First-principles data

With PBE, we obtain for ordered Hf0.5Zr0.5O2 (C2/m, #12) (-0.5% isotropic strain within the (010) plane) a lattice parameter a of 11.90 Å, a unit-cell parameter b of 3.622 Å, a cell length c of 6.214 Å, a density of 8.406 g/cm^3, a mean nearest-neighbour (NN) spacing of 2.196 Å and a shortest bond length from Hf to its first coordination sphere of 2.194 Å.
Calculations on TeO2 (P43212) with SevenNet-0 (machine-learned potential) yield an E_f of -1.07 eV/atom. In the lab, it shows a formation enthalpy of -77.58 kcal/mol (291 K).
With PBE, we obtain for Hf2GeSiO8 (I-4m2, #119) (same cell size and shape as Hf2SnSiO8) a computed band-gap energy of 4.01 eV.
With r2SCAN, we obtain for Ir2Ni2GeSi (P3m1, #156) a DOS near EF (about ±0.2 eV) of 0.566 states/eV per atom.
Calculations on LaAlO3 (I4/mcm) (-1% uniaxial strain along [001]) with PBE yield a cell volume per atom of 11.1 Å³ per atom. In experiments on unstrained LaAlO3 (Pm-3m), the volume is 11.08 Å³/atom (diffraction).
With PBEsol, we obtain for ordered Sc0.5In0.5N (C2/m, #12) (-0.75% isotropic strain within the (001) plane) a hole effective mass (harmonic mean over directions) of 0.554 m_0, an E(ε) − E(0) of 1.582 meV atom⁻¹ and an average in-plane stress (σxx + σyy)/2 (tensile > 0) of -2.885 GPa.
With SevenNet-0 (machine-learned potential), we obtain for Ta3Hf2C5 (C2/m) a lowest Γ-point phonon frequency excluding acoustic modes (imaginary reported as negative) of 76.59 1/cm.
With PBEsol, we obtain for CeOTe (F-43m, #216) a lowest Γ-point phonon frequency excluding acoustic modes (imaginary reported as negative) of -129.7 1/cm.
With LDA, we obtain for ordered CuCl0.5Br0.5 (R-3m, #166) a bulk modulus of 82 GPa.
With rev-vdW-DF2, we obtain for InPS3 (Immm, #71) a computed direct band gap of 1.627 eV.
Calculations on wurtzite ZnS (P63mc) (started as wurtzite) with LAK yield a computed direct band gap of 3.399 eV. Measurements on it find a band gap of 3.87 eV.
With HSE06, we obtain for InAl5As2Sb4 (P3m1, #156) a computed band-gap energy of 1.03 eV.
Calculations on Pb3S2Se (P-3m1, #164) (uniaxially strained by +1.5% along [11-20]) with MACE-MPA-0 (machine-learned potential) yield an E(ε) − E(0) of 0.948 meV atom⁻¹ and a σ (uniaxial, tension positive) of 0.722 GPa.
Calculations on PtS (P4_2/mmc, #131) (-0.75% isotropic strain within the (001) plane) with PBE yield a cell volume per atom of 18.9 Å³ per atom. Experimentally, unstrained PtS (P42/mmc) has a volume of 18.36 Å³/atom (diffraction).
With PBE, we obtain for ordered Hf0.25Zr0.75Se2 (I-42m, #121) an E_f of -1.08 eV/atom.
With PBEsol, we obtain for delafossite YCuO2 (R-3m, #166) (pressure: 1.5 GPa) a cell volume per atom of 14.9 Å³ per atom.
Calculations on ordered Hf1.5Zr0.5N (Amm2, #38) with r2SCAN yield a DOS near EF (about ±0.2 eV) of 0.402 states/eV per atom.
With PBE, we obtain for Sc2SbFeO6 (Cm, #8) (remark: doubtful) a hole effective mass (harmonic mean over directions) of 1.453 m_0.
Calculations on CoAuZn2 (P4/mmm, #123) with PET-OMat-S (machine-learned potential) yield a VRH shear modulus G of 40.21 GPa, a Young's modulus (Voigt–Reuss–Hill average) of 109.5 GPa, a C11 of 152.3 GPa, a C12 of 124.2 GPa, a C13 of 119.6 GPa and a C33 of 158.8 GPa.
With PBE, we obtain for Sr2TiMoS6 (I4/m, #87) a total magnetic moment per atom of 0.10 μB per atom.
With PBEsol, we obtain for PdPb4 (Ccce, #68) (+1% axial strain along [010] at fixed cross-section) (remark: doubtful) a DOS near EF (about ±0.2 eV) of 0.514 states/eV per atom and an E(ε) − E(0) of 0.492 meV atom⁻¹.
With r2SCAN, we obtain for delta′-NbN (+2% isotropic strain within the (0001) plane) a lattice parameter a of 3.029 Å, a cell length c of 5.527 Å, a density of 8.088 g/cm^3, a mean nearest-neighbour (NN) spacing of 2.229 Å, a shortest bond length from N to its first coordination sphere of 2.229 Å and a distance from nitrogen to the furthest atom in its first coordination sphere of 2.229 Å. As measured, unstrained NbN (δ', anti-NiAs type, P63/mmc) has a = 2.968, c = 5.535 Å (nominal formula, NbNx). As measured, unstrained NbN (δ, cubic, Fm-3m) has a density of 8.3 g/cm³.
Calculations on PbMgFeH6 (F-43m) with PBE yield a cell volume per atom of 9.5 Å³ per atom.
Calculations on HfW3C4 (P-43m) with PET-OMAD-S (machine-learned potential) yield an E_f of 0.29 eV/atom.
With r2SCAN, we obtain for HfTa2NbO8 (Imm2, #44) (+0.8% isotropic strain within the (100) plane) a lattice parameter a of 6.773 Å, a unit-cell parameter b of 6.994 Å, a cell length c of 6.137 Å, a density of 8.696 g/cm^3, a mean nearest-neighbour (NN) spacing of 2.021 Å and a shortest bond length from Nb to its first coordination sphere of 2.016 Å.
With PBE, we obtain for GdZnTl (P63/mmc) a total magnetic moment per atom of 2.45 μB per atom.
With PW91, we obtain for CuSnO2 (P4mm) (+4.5% uniaxial strain along [001]) a computed band-gap energy of 0.00 eV.
With r2SCANh, we obtain for wurtzite AlN (P63mc) a computed direct band gap of 5.528 eV. As measured, AlN (P63mc) has a band gap of 6.3 eV (wurtzite, 298 K).
Calculations on BiSb (Pm-3m) with PBEsol yield a cell volume per atom of 28.2 Å³ per atom.
With GFN1-xTB (tight binding), we obtain for ordered Sn0.25Ge0.75 (P-3m1, #164) (remark: without LO-TO splitting) a highest-frequency Γ mode without LO–TO splitting of 246 1/cm.
Calculations on ordered W0.5Mo0.5O3 (Amm2, #38) (uniaxially strained by +3% along [010]) with PBE yield a distance from molybdenum to the furthest atom in its first coordination sphere of 1.897 Å and a mean transverse strain ε_trans of -0.816 %.
With PBE, we obtain for CaCd2As2 (P-3m1, #164) (-0.5% isotropic strain within the (0001) plane) a lowest Γ-point phonon frequency excluding acoustic modes (imaginary reported as negative) of 64.02 1/cm.